CuCsO2 (space group Cmcm), +0.75% biaxial strain parallel to (001)
functional: DFT (PBEsol)
remark: doubtful
mean electronic relative permittivity: 3.990
long-wavelength refractive index (mean over directions): 1.998

cesium platinum iodide (space group Fm-3m)
functional: DFT (r2SCAN)
remark: doubtful
mean electronic relative permittivity: 4.673
long-wavelength refractive index (mean over directions): 2.162

Cd2CaP2 (space group P-3m1), uniaxial strain ∥ [11-20]: -1.6%
functional: DFT (PBEsol)
remark: doubtful
mean electronic relative permittivity: 12.08
long-wavelength refractive index (mean over directions): 3.476

Sn3PtS7Se (space group R3m), -0.5% uniaxial strain along [0001]
functional: DFT (PBEsol)
remark: doubtful
mean electronic relative permittivity: 8.329
long-wavelength refractive index (mean over directions): 2.886

w-boron nitride (space group P6_3mc)
functional: DFT (PBE)
mean electronic relative permittivity: 4.601
long-wavelength refractive index (mean over directions): 2.145
birefringence (extraordinary less ordinary index): 0.037
experiment: BN (hexagonal layered (hBN), P63/mmc): size of the birefringence 0.9 (single crystal, at 250 nm, optically negative, imaging spectroscopic ellipsometry); BN (phase not stated): refractive index 2.117 (at 589 nm, cation coordination 4, mean if anisotropic); BN (zincblende, F-43m): electronic permittivity 4.5

Al2YLaO6 (space group Imm2)
functional: DFT (PBEsol)
mean electronic relative permittivity: 4.493
long-wavelength refractive index (mean over directions): 2.120
lowest optical phonon at the zone centre (negative if imaginary): -33.91 cm⁻¹

TiNaTlF6 (space group F-43m)
functional: DFT (PBEsol)
mean electronic relative permittivity: 2.458

wurtzite aluminum antimonide, +0.5% biaxial strain parallel to (11-20)
functional: DFT (PBEsol)
remark: doubtful
mean electronic relative permittivity: 11.76
experiment: unstrained AlSb (cubic, F-43m): electronic permittivity 9.88

zinc-blende aluminum phosphide
functional: DFT (PBE)
mean electronic relative permittivity: 8.156
long-wavelength refractive index (mean over directions): 2.856
birefringence (extraordinary less ordinary index): 0.000
experiment: electronic permittivity 7.5 (300 K), refractive index 3.1 (zincblende)

wurtzite CdTe (space group P63mc), -3% biaxial strain in the (0001) plane, other dimensions held
functional: DFT (PBE)
remark: doubtful
mean electronic relative permittivity: 8.628
long-wavelength refractive index (mean over directions): 2.937
experiment: CdTe (phase not stated): electronic permittivity 7.2 (single crystal, 80 K, polished on pitch, infrared reflectivity); unstrained CdTe (F-43m): refractive index 2.74 (at 1550 nm)

ZnCdMgO3 (space group Imm2), [100] axis strained by +3%, remaining dimensions unchanged
functional: DFT (PBE)
remark: doubtful
mean electronic relative permittivity: 5.159
long-wavelength refractive index (mean over directions): 2.271

wurtzite gallium phosphide (space group P6_3mc)
functional: DFT (PBE)
remark: doubtful
mean electronic relative permittivity: 10.33
long-wavelength refractive index (mean over directions): 3.214
experiment: GaP (F-43m): refractive index 3.31 (visible); GaP (cubic, F-43m): electronic permittivity 9.1

Al4PAs2Sb (space group Pmm2)
functional: DFT (PBEsol)
remark: doubtful
mean electronic relative permittivity: 10.11

cubic strontium chloride
functional: PBEsol+D3(BJ)
mean electronic relative permittivity: 2.967
long-wavelength refractive index (mean over directions): 1.722
birefringence (extraordinary less ordinary index): 0.000
experiment: electronic permittivity 2.72 (fluorite, low temperature), refractive index 1.6

monoclinic silver orthovanadate, (001) biaxial strain, ε_∥ = -2.25%, ε_⊥ = 0
functional: DFT (PBEsol)
remark: doubtful
mean electronic relative permittivity: 7.567
long-wavelength refractive index (mean over directions): 2.751

monoclinic sodium hydroxide (space group P2_1/m), -2% biaxial strain parallel to (001)
functional: PBE+D4
mean electronic relative permittivity: 2.395
long-wavelength refractive index (mean over directions): 1.548
experiment: unstrained NaOH (orthorhombic, Cmcm): refractive index 1.472 (at 589 nm, greatest principal value)

Cu4OS (space group P-43m), uniaxial strain ∥ [111]: -1%
functional: DFT (PBEsol)
remark: doubtful
mean electronic relative permittivity: 9.947
long-wavelength refractive index (mean over directions): 3.154

tetragonal perovskite barium titanate
functional: RPBE+U
mean electronic relative permittivity: 5.262
long-wavelength refractive index (mean over directions): 2.294
birefringence (extraordinary less ordinary index): -0.145
experiment: electronic permittivity 5.8 (from n squared), refractive index 2.365 (at 546 nm), size of the birefringence 0.055 (tetragonal, single crystal, at 589 nm, 298 K)

tetragonal hafnium oxide
functional: DFT (LDA)
mean electronic relative permittivity: 5.073
experiment: HfO2 (phase not stated): electronic permittivity 4 (from refractive index squared)

zirconium(IV) nitride (space group Fd-3m)
functional: DFT (r2SCAN)
remark: doubtful
mean electronic relative permittivity: 8.943
long-wavelength refractive index (mean over directions): 2.990
experiment: Zr3N4 (phase not stated): refractive index 3.2

In2Sc3N5 (space group Immm)
functional: DFT (PBEsol)
remark: doubtful
mean electronic relative permittivity: 9.505

SnHfO4 (space group Pmma)
functional: DFT (r2SCAN)
mean electronic relative permittivity: 2.830
long-wavelength refractive index (mean over directions): 1.682

Al3GaAs3Sb (space group Pmm2)
functional: DFT (PBEsol)
remark: doubtful
mean electronic relative permittivity: 11.76
long-wavelength refractive index (mean over directions): 3.429

BiLiCs2Br6 (space group Fm-3m), uniaxial strain ∥ [111]: -0.5%
functional: DFT (PBEsol)
mean electronic relative permittivity: 4.007
long-wavelength refractive index (mean over directions): 2.002
birefringence (extraordinary less ordinary index): 0.001